First-principles data

When trigonal C3Ta5Ti (space group P3m1, No. 156) is calculated with r²SCAN-L (remark: doubtful: it includes the strain energy of another functional's geometry), the formation enthalpy is -0.68 eV per atom.
We ran MS2 on orthorhombic Ir2MoTa (space group Pmmm, No. 47) (remark: doubtful: it includes the strain energy of another functional's geometry) and found that its formation enthalpy is -0.45 eV per atom.
We ran r²SCAN on triclinic Lu4SSe5 (space group P-1, No. 2) and found that its shear sound speed (polycrystalline) is 2.230 km s⁻¹ and its ΘD (elastic) is 247.3 K.
When monoclinic N (space group C2/c, No. 15) (at a pressure of 2 GPa) is calculated with HISS, the calculated minimum direct band gap is 10.46 eV. As measured, N2 (Pa-3) has an optical gap of 8.5 eV (film, 6 K, VUV absorption).
When orthorhombic As4AuGa2In (space group Pmm2, No. 25) is calculated with GGA-PBEsol, the volume per atom is 24.2 Å³ per atom.
When tetragonal IrRuW2 (space group I4/mmm, No. 139) (using the W2IrCo cell parameters) is calculated with HSE, the calculated energy band gap is 0.00 eV.
We ran GGA-PBEsol on tetragonal BaBr2CaF2 (space group P4mm, No. 99) and found that its electron effective mass m* is 0.56 m0.
When MoNi4 (space group I4/m) is calculated with GGA-PBEsol, the ab-plane electron-phonon resistivity at 300 K is 36.15 μΩ·cm, the phonon-induced electrical resistivity in the c direction at 300 K is 25.91 μΩ·cm, the electron-phonon mass enhancement parameter λ is 0.307 and the electronic mean free path ℓ at 300 K is 3.869 nm. As measured, it has a resistivity of 48 μΩ cm (298 K).
When tetragonal HfO2 (+4.5% uniaxial deformation along [001], cell otherwise fixed) is calculated with GGA-PBEsol, the strain energy Es is 18.75 meV/atom and the applied uniaxial stress (σ > 0 for tension) is 11.72 GPa.
When MgTi3N (space group Pm-3m) is calculated with vdW-DF, the volume per atom is 15.2 Å³ per atom.
We ran rMGGAC on monoclinic Hg3MgSSe2Te (space group Cm, No. 8) ((100)-plane biaxial strain: -1.2%) and found that its calculated energy band gap is 1.19 eV.
When cubic Ag3Mg4PtSb4 (space group P-43m, No. 215) is calculated with LAK, the calculated energy band gap is 0.00 eV.